| Crystal | Space group | Case | Method | Remark | Result | experiment |
|---|---|---|---|---|---|---|
| rhombohedral MgY3Zn4 | #166 | neutral Y antisite on the Zn site (14-fold site), relative to the pure elements, supercell of 32 atoms | PBEsol | - | defect formation enthalpy ΔHf 1.80 eV | - |
| hexagonal Pt2Sn3 | #194 | Ag incorporated on the Sn sublattice (10-fold site), with 16.7% silver | HISS | - | average DOS within approximately ±0.4 eV of the Fermi level 0.256 states/eV per atom | - |
| Pr2CuO4 | I4/mmm | (100) surface, 5.9 Å film | PBEsol | - | computed energy band gap 0.00 eV | - |
| monoclinic V3SeS3 | #8 | - | MACE-MPA-0 (machine-learned potential) | - | VRH shear modulus G 56.14 GPa; VRH Young's modulus 134.4 GPa; maximum zone-centre phonon frequency ω_max of the modelled cell 334.6 1/cm; E_mix (ref. V3Se4 and V3S4, both C2/m) 4.817 meV per atom; ν_VRH 0.197; longitudinal sound velocity vl (polycrystalline) 5.568 km s⁻¹ | - |
| hexagonal Zr5Sb3 | #193 | neutral Zr interstitial, periodic cell with 32 atoms | HSE06 | - | average DOS within approximately ±0.4 eV of the Fermi level 0.588 states/eV per atom | - |
| rhombohedral HfPt2S6 | #148 | 2D form, 2 layers thick | HSE06+D3 | - | conduction-band effective mass 0.84 m_0 | - |
| monoclinic Sc5ZrP6 (010) surface | #12 | 16.7 Å slab | r²SCAN+SOC | - | average DOS within approximately ±0.2 eV of the Fermi level 0.197 states/eV per atom | - |
| hexagonal Ta2CN | #187 | S incorporated on the C sublattice, substitution level 1/8 | r2SCAN | - | substitutional energy -1.03 eV | - |
| Hf2NbCN2 | I4mm | Ti substituting for Hf (next to 4 C and 2 N), 1 in 10 | HSE06 | - | average DOS within approximately ±0.4 eV of the Fermi level 0.259 states/eV per atom | - |
| hexagonal Sc3RuCo2Sn3 | #189 | As incorporated on the Sn sublattice, substitution level 1/9 | PBEsol+DMFT | - | long-time d-shell moment in the paramagnet (maximum over sites) 0.382 μB; maximum instantaneous local moment of a d shell 1.456 μB | - |
| tetragonal MoRuAl (110) surface | #107 | 8.3 Å slab | BEEF-vdW | doubtful: it includes the strain energy of another functional's geometry | γ_surf 2.47 J m-2 | - |
| tetragonal Ca4Mg (110) surface | #114 | 14.9 Å slab | vdW-DF2 | doubtful: it includes the strain energy of another functional's geometry | γ_surf 0.35 J m-2 | - |
| LaCO | C2/m | B substituting for C, 1 in 8 | LDA | - | net spin magnetisation per cell 1 μB; maximum spin magnetic moment on a single atom 0.508 μB | - |
| tetragonal Ni2Pd3AuZn6 | #107 | - | PBEsol | - | VRH shear modulus G 54.40 GPa; VRH Young's modulus 147.0 GPa; maximum zone-centre phonon frequency ω_max of the modelled cell 240.4 1/cm; ν_VRH 0.351; longitudinal sound velocity vl (polycrystalline) 4.700 km s⁻¹; vt (polycrystal) 2.252 km s⁻¹ | - |
| orthorhombic Ag2Au6Sn | #44 | - | r2SCAN | - | mean atomic volume 18.1 A^3/atom | - |
| monoclinic Hf4Ti2Al3C3 | #15 | B incorporated on the C sublattice (site 2 of 2), substitution level 1/6 | r²SCAN-L | doubtful: it includes the strain energy of another functional's geometry | substitutional energy 1.39 eV | - |
| monoclinic MoVS4 | #8 | 2D form, layer count 1 | HSE06+D3(BJ) | - | WF 6.14 eV | - |
| 2H-WS2 | P63/mmc | sheet, 1 layer | rev-vdW-DF2 | - | E_vac − E_VBM 5.91 eV | WS2 (R3m): ionisation energy 5.74 eV (film, 1 layer) |
| monoclinic SrTeO3 | #14 | S incorporated on the O sublattice (site 3 of 3), substitution level 1/24 | HSE06 | - | substitutional energy 2.26 eV | - |
| orthorhombic Pd6CuAl2 (001) surface | #69 | 18.2 Å slab | r²SCAN+D3(BJ) | - | average DOS within approximately ±0.2 eV of the Fermi level 0.280 states/eV per atom | - |
| monoclinic Ba4Au3 | #12 | - | r2SCAN | - | enthalpy of formation -0.67 eV atom⁻¹ | - |
| tetragonal In3NSb2 (100) surface | #119 | 4.2 Å slab | PBEsol | doubtful | WF 4.44 eV | - |
| Ca2IrPdZn | Imm2 | (100) surface, 4.2 Å film | HSE06 | - | WF 3.14 eV | - |
| monoclinic In3Se2S2 (110) surface | #12 | 14.8 Å slab | PBEsol | - | E_vac − E_VBM 5.24 eV | - |